Computed values

crystal, symmetry, theory, result, lab value
FeCo₂Ir₂ZnGa₂, "P4̄m2, no. 115", HSE06 hybrid DFT, calculated energy band gap 0.00 eV, -
indium gallium nitride InGaN₂, "P3̄m1, no. 164", MS2, calculated energy band gap 0.63 eV, "In0.5Ga0.5N (alloy, wurtzite, P63mc): band gap 1.75 eV (film, 295 K, optical absorption)"
C₂H₆IP, "Pbca, no. 61", r2SCAN+D3(BJ), volume 13.5 Å³ per atom, -
Sn4Pb2S3Te3, Pm, DFT (PBEsol), theoretical density 6.734 g/cm3; avg. NN distance rNN 2.901 Å; unit-cell parameter a 7.465 Å; length of lattice vector b 4.300 Å; c-axis length 10.51 Å; lattice parameter β (conventional cell) 90.09 °, -